- tetragonal lead zirconate titanate 50/50 (P4/mmm, no. 123): LDA computed band gap 1.62 eV
- K2TiF6 (P-3m1): PBEsol volume 14.4 Å³/atom; vs experiment: volume 14.63 Å³/atom (diffraction)
- 2H-WSe2 (P63/mmc), +1.5% biaxial strain in the (0001) plane: GFN1-xTB (tight binding) mean electron mass 0.67 m_e
- tetragonal In2GaAs3 (I-4m2, no. 119), (001) biaxial strain, ε = -1.5%: PBEsol lattice constant a 4.141 Å, lattice constant c 18.16 Å, density 5.590 g/cm³, mean distance to the nearest neighbour 2.542 Å, shortest distance from As to its first shell of neighbours 2.478 Å, longest distance from As to its first shell of neighbours 2.614 Å